Calculated properties

* Ti2InYO7 in Imma, orthorhombic: DFT-r2SCAN electron effective mass 0.43 m_0
* SrZrO3 in Pnma, +3% biaxial strain in the (100) plane: DFT-HSE06 electron effective mass 0.60 m_0
* AlIn3P3As in P3m1, trigonal: r²SCAN+D4 electron effective mass 0.11 m_0
* Zr2MnIr2RhAl2 in P-4m2: DFT-HSE06 average volume per atom 15.1 Å³ per atom
* Zr2MoGe6 in C222: BLYP average volume per atom 18.6 Å³ per atom
* HfZrSe2Te2 in P2/m, monoclinic: rev-vdW-DF2 Voigt–Reuss–Hill shear modulus 20.41 GPa, modulus of elasticity (Hill average) 49.99 GPa, polycrystalline Poisson's ratio ν (Hill average) 0.225
* SbNi2GaO6 in R3, rhombohedral: DFT-r2SCAN average volume per atom 10.3 Å³ per atom
* GeH3Cl in Cmc21, at 2 GPa: rev-vdW-DF2 average volume per atom 13.7 Å³ per atom
* Al7As4Sb3 in R3, rhombohedral, +2.4% strain along the [0001] axis, no transverse cell relaxation: DFT-HSE06 calculated energy gap 1.83 eV [observed: Al7As4Sb3 (alloy, F-43m): band gap = 1.64 eV (film, photocurrent spectrum)]
* CaH2 in Fm-3m, started as Pbcn: SevenNet-0 (machine-learned potential) relative energy (rutile phase = 0) -133.3 meV/atom
* ZnGa2AsPO7 in R3: SevenNet-0+D3(BJ) (machine-learned potential) formation energy from the elements -1.55 eV per atom
* AlNi12P3 in P4/mmm, tetragonal, +1.6% equibiaxial strain in (100): DFT-HSE06 calculated energy gap 0.00 eV
* Mg2SnTe4 in I-42m: WC electron effective mass 0.47 m_0
* Zn2CdO3 in P3m1, trigonal: MACE-MPA-0+D3(BJ) (machine-learned potential) formation energy from the elements -1.39 eV per atom
* Li3NaK8P4 in Imm2, orthorhombic: DFT-r2SCAN average volume per atom 28.1 Å³ per atom
* SrFeCr2O8 in P-3m1, +1% uniaxial strain along [11-20]: PBEsol+DMFT largest screened d-shell local moment in the paramagnetic phase 4.577 μ_B, maximum instantaneous local moment of a d shell 4.625 μ_B
* RuIr3O8 in Immm, orthorhombic, uniaxial [100] strain of +1%: PBEsol+DMFT largest screened d-shell local moment in the paramagnetic phase 0.297 μ_B, maximum instantaneous local moment of a d shell 1.430 μ_B, mass enhancement m*/m 1.124
* Zn2BaSi in Cmcm, orthorhombic: PET-OMat-S (machine-learned potential) (remark: without LO-TO splitting) maximum zone-center phonon frequency (no LO-TO splitting) 245 cm^-1
* CoLiCl3 in Cmc2_1, orthorhombic: DFT-PBEsol largest local magnetic moment (spin contribution) 2.392 μ_B
* SnPb3S4 in Cmmm, orthorhombic: DFT-r2SCAN energy measured from that of the C2/m ordering with an unlike-pair fraction of 42% 0.597 meV/atom
* SnGe2STe2 in P-3m1, trigonal: DFT-r2SCAN average volume per atom 25.8 Å³ per atom
* RbBrCl2 in R-3m, rhombohedral, -2% equibiaxial strain in (0001): GW (G0W0 from PBE) calculated minimum vertical band gap 5.221 eV
* Cu2Ni5V in I4/mmm, tetragonal, +1.2% equibiaxial strain in (001): DFT-r2SCAN average volume per atom 11.0 Å³ per atom
* VAuF6 in R-3, rhombohedral, uniaxial [0001] strain of +3%: GW (G0W0 from PBEsol) calculated minimum vertical band gap 2.641 eV